Calculated properties

Compound & Space group & Case & Theory & Remark & Volume [Å³/atom] & measured \\
\hline
triclinic C8H9NSe & P-1 & - & r2SCAN+D3(BJ) & - & 10.3 & - \\
GdRu2GeSi & I4mm & - & r2SCAN meta-GGA & - & 17.3 & - \\
orthorhombic C26H18N4Ni & Cmc21 & - & r2SCAN+rVV10 & - & 9.0 & volume 9.38 Å³/atom (150 K, diffraction) \\
cubic CdPd7 & Fm-3m & under biaxial strain of -1.2% in the (110) plane & GFN1-xTB (tight binding) & - & 15.8 & - \\
rock-salt scandium nitride & Fm-3m & - & MACE-MPA-0 (machine-learned potential) & - & 11.5 & volume 11.46 Å³/atom (diffraction) \\
rhombohedral Sn2Ge5Te7 & R-3m & uniaxial strain ε = -1% along [0001] & PET-OMAD-S (machine-learned potential) & - & 27.0 & - \\
orthorhombic SnBa3O4 & Amm2 & - & SCAN & - & 20.1 & - \\
trigonal mercury sulfide (HgS) & P3m1 & - & Stillinger-Weber (force field) & - & 25.1 & HgS (F-43m): volume 25.05 Å³/atom (diffraction) \\
rhombohedral Cr3V3Ge2 & R32 & under biaxial strain of -0.8% in the (0001) plane & r2SCAN meta-GGA & - & 12.3 & - \\
orthorhombic Ge5SiC4 & Imm2 & at a pressure of 6 GPa & DFT (PBEsol) & - & 13.1 & - \\
Ca2IrZnO6 & C2/m & - & DFT (PBEsol) & - & 11.6 & - \\
tetragonal Cu2Rh4HfSi & P4/mmm & - & HSEsol+SOC & - & 13.2 & - \\
hexagonal vanadium ditelluride (VTe2) & P63mc & at a pressure of 1 GPa & r2SCAN+rVV10 & doubtful & 25.6 & VTe2 (C2/m) at ambient pressure: volume 24.47 Å³/atom (diffraction) \\
monoclinic Mo2Ta2ZrC5 & C2/m & under biaxial strain of +2% in the (100) plane & r2SCAN meta-GGA & - & 11.7 & - \\
tetragonal magnesium boron nitride (Mg3BN3) & P4/mmm & - & WC & - & 10.9 & Mg3BN3 (P63/mmc): volume 12.46 Å³/atom (diffraction) \\
monoclinic Cu4PtCo3 & P2/m & under biaxial strain of +1.6% in the (001) plane & EAM (force field) & - & 11.8 & - \\
alpha-quartz GeO2 & P3121 & -0.75% uniaxial strain along [1-100] & rigid-ion Morse (force field) & - & 16.5 & unstrained GeO2 (P3221): volume 13.53 Å³/atom (diffraction) \\
orthorhombic C2N2O & Cmce & - & DFT-LDA & - & 15.4 & - \\
trigonal Pb2CaS3 & P-3m1 & - & WC & - & 25.1 & - \\
orthorhombic Nb3B4 & Immm & uniaxial strain ε = +2.4% along [100] & r2SCAN meta-GGA & - & 10.6 & unstrained Nb3B4 (Immm): volume 10.97 Å³/atom (diffraction) \\
trigonal Al2GaAs3 & P3m1 & - & SevenNet-l3i5 (machine-learned potential) & - & 23.7 & - \\
monoclinic La4Ge2SSe & P2/m & - & DFT (PBEsol) & - & 27.9 & - \\
monoclinic C10H5F5Fe & P21/m & - & HSE06+D3 & - & 10.9 & volume 10.81 Å³/atom (100 K, diffraction) \\
rhombohedral Al3In4P6Sb & R3m & - & PET-OMat-S (machine-learned potential) & - & 25.2 & - \\
H4Hg2N2BrCl & Pmm2 & +2.4% biaxial strain in the (001) plane & PET-OMAD-S (machine-learned potential) & - & 15.7 & - \\
ZrMo2O8 & P-3m1 & - & MACE-MPA-0+D3(BJ) (machine-learned potential) & - & 17.4 & ZrMo2O8 (C2/c): volume 13.00 Å³/atom (diffraction) \\
triclinic C8H12S4 & P-1 & - & PBEsol+D3(BJ) & - & 9.9 & - \\
Np & P4/nmm & - & HSE06 hybrid DFT & - & 17.8 & Np (Pnma): volume 19.22 Å³/atom (diffraction) \\
rhombohedral RhKF6 & R-3 & under biaxial strain of -2% in the (10-10) plane & r2SCAN meta-GGA & - & 13.8 & - \\
tetragonal Ni2CoFe5 & I4/mmm & under biaxial strain of +2% in the (001) plane & MACE-MPA-0 (machine-learned potential) & - & 11.8 & - \\
tetragonal InCd2NaSe4 & I-42m & - & PET-OMAD-S+D3(BJ) (machine-learned potential) & - & 28.1 & - \\
C3BrN & P21/m & - & HSE06+D3 & - & 20.4 & - \\